Computed values

formula  symmetry  case  method  remark  result  measured
hexagonal V<sub>2</sub>MoTiN<sub>4</sub> (vanadium molybdenum titanium nitride)  P-6m2  -  DFT (PBEsol)  -  elastic constant C33 767.6 GPa; elastic constant C44 234.3 GPa; Poisson's ratio (Hill average) 0.232; longitudinal speed of sound in a polycrystal 9.549 km/s; transverse speed of sound in a polycrystal 5.641 km/s; elastic Debye temperature 892.0 K  -
trigonal Ga<sub>2</sub>Al<sub>4</sub>Sb<sub>3</sub>As<sub>3</sub>  P3m1  -  DFT (PBEsol)  -  calculated smallest direct gap 0.264 eV  -
monoclinic ordered BaGeAs<sub>0.5</sub>P<sub>1.5</sub>  C2  +0.8% uniaxial strain parallel to [001]  PET-OMat-S (machine-learned potential)  -  volume 27.2 Å³/atom  -
tetragonal BaAuRhP<sub>2</sub> (barium gold rhodium phosphide)  I-4m2  -  HSE06 hybrid DFT  -  density of states within about 0.2 eV of the Fermi level 0.559 states/eV per atom  -
trigonal RuIr<sub>6</sub>Ag<sub>3</sub> intermetallic  P3m1  -  r2SCAN meta-GGA  -  density of states within about 0.2 eV of the Fermi level 0.805 states/eV per atom  -
trigonal Ba<sub>2</sub>NiCu<sub>3</sub>Si<sub>2</sub> (barium nickel copper silicide)  P3m1  -  HSE06 hybrid DFT  -  volume 21.1 Å³/atom  -
tetragonal K<sub>2</sub>HgSiTe<sub>4</sub>  I-42m  +0.75% uniaxial strain parallel to [001]  DFT (PBEsol)  -  energy relative to the unstrained cell 0.247 meV/atom; uniaxial stress, positive in tension 0.347 GPa  -
beta-magnesium molybdate  C2/m  (001) in-plane biaxial strain of -2.25%  HSE06 hybrid DFT  -  calculated smallest direct gap 5.306 eV; energy relative to the unstrained cell 8.568 meV/atom; mean in-plane stress, positive in tension -4.380 GPa  unstrained MgMoO4 (C2/m): band gap = 4.97 eV (single crystal, optical absorption edge)
orthorhombic CoPdB<sub>2</sub> (cobalt palladium boride)  Pmc2<sub>1</sub>  -  SevenNet-l3i5 (machine-learned potential)  -  volume 9.3 Å³/atom  -
orthorhombic Cs<sub>2</sub>ZrI<sub>3</sub>Cl<sub>3</sub>  Fmm2  -  DFT-LDA  doubtful: it includes the strain energy of another functional's geometry  energy of formation -1.86 eV/atom  -
cubic MoFeIrGe (molybdenum iron iridium germanide)  F-43m  -  DFT (PBEsol)  not the ground state; without LO-TO splitting  top optical phonon 218 cm-1  -
monoclinic In<sub>2</sub>Si<sub>2</sub>S<sub>5</sub>O  Cm  -  r2SCAN meta-GGA  -  mean electron mass 0.52 m_e  -